GGA-PBEsol gives MgSiO3 (space group C2/m, monoclinic) a volume of 9.2 Å3/atom. As measured, MgSiO3 (Pbca) has a volume of 10.40 Å³/atom (diffraction).